We ran PET-OMat-S (machine-learned potential) on hafnium disulfide (HfS$_{2}$) [Pca2$_{1}$, #29] and found that its V/N is 19.9 Å^3/atom.
When alpha-cristobalite silica [P4$_{1}$2$_{1}$2, #92] is calculated with MACE-MPA-0 (machine-learned potential), the V/N is 15.5 Å^3/atom. When it is measured, the volume is 14.27 Å³/atom (diffraction).
When Si2CGe [Pmn21] is calculated with PBEsol, the V/N is 14.8 Å^3/atom.
When AlGaInP$_{3}$ [Cm, #8] is calculated with GFN1-xTB (tight binding), the V/N is 23.1 Å^3/atom.
When SnSiGe$_{2}$S$_{4}$Se$_{4}$ [Pm, #6] is calculated with PBE+D3(BJ), the V/N is 21.3 Å^3/atom.
We ran MACE-MPA-0+D3(BJ) (machine-learned potential) on ilmenite lithium niobate and found that its V/N is 11.3 Å^3/atom. Experimentally, LiNbO3 (R-3) has a volume of 11.26 Å³/atom (diffraction).
We ran PBE on La$_{3}$SeS$_{2}$ [Immm, #71] and found that its V/N is 26.4 Å^3/atom.
We ran AM05 on AlIn$_{3}$Sb$_{4}$ [Pmm2, #25] and found that its V/N is 33.6 Å^3/atom.
We ran PBEsol on β-Nb2C [P-31m] and found that its V/N is 13.7 Å^3/atom.
When GaIn$_{2}$AlN$_{4}$ [P$\bar{4}$2m, #111] is calculated with LDA, the V/N is 12.8 Å^3/atom.
When β-copper(I) tetraiodomercurate(II) [I$\bar{4}$2m, #121] is calculated with PET-OMat-S+D3(BJ) (machine-learned potential), the V/N is 31.5 Å^3/atom. Experiment gives it a volume of 32.45 Å³/atom (diffraction).
When WSTe [R3m, #160] is calculated with PET-MAD-S 1.6+D3(BJ) (machine-learned potential), the V/N is 21.1 Å^3/atom.
When ScGe$_{2}$GaTe$_{5}$ [P3m1, #156] is calculated with rVV10, the V/N is 29.5 Å^3/atom.
We ran PBEsol on PtIrSi$_{2}$ [Pmc2$_{1}$, #26] and found that its V/N is 14.5 Å^3/atom.
When Pt$_{3}$Se$_{4}$Te$_{2}$ [C2/m, #12] is calculated with PBE, the V/N is 23.5 Å^3/atom.
When ZrIn3CN3 [Pm-3m] is calculated with PBEsol, the V/N is 12.7 Å^3/atom.
We ran PET-OMat-S (machine-learned potential) on marcasite-type copper diselenide and found that its V/N is 19.9 Å^3/atom. Experimentally, it has a volume of 19.43 Å³/atom (diffraction).
When Al$_{2}$PSb [P3m1, #156] is calculated with PET-OMat-S (machine-learned potential), the V/N is 25.3 Å^3/atom.
We ran PBEsol on CdPbTe$_{2}$ [R$\bar{3}$m, #166] and found that its V/N is 30.1 Å^3/atom.
When PtNi$_{3}$O$_{8}$ [P$\bar{3}$m1, #164] is calculated with rev-vdW-DF2, the V/N is 10.4 Å^3/atom.
We ran PET-OMat-S (machine-learned potential) on MoWC [P2$_{1}$2$_{1}$2, #18] and found that its V/N is 12.6 Å^3/atom.
When W$_{2}$NbTaS$_{4}$Se$_{4}$ [P$\bar{6}$m2, #187] is calculated with LDA, the V/N is 18.9 Å^3/atom.
When GeSi$_{5}$ [Imm2, #44] is calculated with PET-OMat-S (machine-learned potential), the V/N is 20.9 Å^3/atom.
When Mg$_{3}$PAs [Pmm2, #25] is calculated with PET-OMat-S (machine-learned potential), the V/N is 23.3 Å^3/atom.
We ran r2SCAN on Pt$_{3}$SrBa$_{2}$Sb$_{3}$ [R32, #155] and found that its V/N is 29.0 Å^3/atom.
When NiRu$_{2}$Si$_{6}$ [Immm, #71] is calculated with r2SCAN, the V/N is 14.0 Å^3/atom.
When Sn$_{4}$Ag$_{3}$Au$_{2}$Ni$_{3}$ [P2/m, #10] is calculated with BLYP, the V/N is 20.0 Å^3/atom.
When ReW$_{2}$TiS$_{8}$ [Pmm2, #25] is calculated with GFN1-xTB (tight binding) (remark: doubtful: it relaxed to a cell whose proportions differ from the given one's by over 8%), the V/N is 16.8 Å^3/atom.
We ran PET-OMAD-S (machine-learned potential) on zinc oxide (ZnO) [P4$_{2}$/mnm, #136] and found that its V/N is 12.3 Å^3/atom. As measured, ZnO (P63mc) has a volume of 11.80 Å³/atom (diffraction).
When NiCu2Al [R-3m] is calculated with MACE-MPA-0 (machine-learned potential), the V/N is 12.5 Å^3/atom.
We ran PBEsol on CdMgO$_{2}$ [Pm, #6] and found that its V/N is 14.0 Å^3/atom.
When aluminum nitride (AlN) [Fm$\bar{3}$m, #225] is calculated with PET-OMAD-S+D3(BJ) (machine-learned potential), the V/N is 8.1 Å^3/atom. Experiment gives AlN (P63mc) a volume of 10.43 Å³/atom (diffraction).